First-principles data

Ga3InAs2Sb2 (No. 35), biaxial ε∥ = +2%, (001) plane
functional: SevenNet-0 (machine-learned potential)
atomic volume: 28.8 Å³/atom

Ni-Mg compound NiMg (No. 221)
functional: MACE-MPA-0 (machine-learned potential)
atomic volume: 14.2 Å³/atom

halite (sodium chloride)
functional: PET-OMat-S (machine-learned potential)
atomic volume: 23.1 Å³/atom
lab value: volume = 22.42 Å³/atom (295 K, diffraction)

Zr-Au compound Zr2Au (No. 139)
functional: MACE-MPA-0 (machine-learned potential)
atomic volume: 21.1 Å³/atom
lab value: volume = 20.52 Å³/atom (diffraction)

YScTa2O8 (C2), +1% biaxial strain in the (001) plane
functional: MACE-MPA-0 (machine-learned potential)
atomic volume: 12.1 Å³/atom

SnMoTe4 (tin molybdenum telluride) (No. 10)
functional: r2SCAN+rVV10
atomic volume: 29.0 Å³/atom

TaW2N3 (P-62c), +2.4% biaxial strain in the (0001) plane
functional: GGA-PBE
atomic volume: 10.9 Å³/atom

TiTa3NbC5 (titanium tantalum niobium carbide) (No. 160)
functional: PET-OMat-S (machine-learned potential)
atomic volume: 11.1 Å³/atom

Si2GeO6 (No. 21)
functional: MACE-MPA-0+D3(BJ) (machine-learned potential)
atomic volume: 14.6 Å³/atom

Pb2ScPS6 (No. 225)
functional: PET-OMAD-S (machine-learned potential)
atomic volume: 20.4 Å³/atom

tetragonal barium titanate (No. 99), biaxial ε∥ = +3%, (100) plane
functional: SevenNet-0 (machine-learned potential)
atomic volume: 14.1 Å³/atom
lab value: unstrained BaTiO3 (P4mm): volume = 12.85 Å³/atom (diffraction)

CdHgZnTe3 (cadmium mercury zinc telluride) (No. 44)
functional: Stillinger-Weber (force field)
atomic volume: 31.9 Å³/atom

WSTe (No. 164)
functional: PBE+D3(BJ)
atomic volume: 20.7 Å³/atom

cubic strontium titanate (No. 221)
functional: GGA-PBEsol
atomic volume: 11.8 Å³/atom
lab value: volume = 11.91 Å³/atom (diffraction)

Hg6S3Te2Se (No. 157)
functional: revPBE+D3
atomic volume: 28.1 Å³/atom

Nb-W compound NbW (No. 141), biaxial ε∥ = -3%, (110) plane
functional: GGA-PBE
atomic volume: 16.5 Å³/atom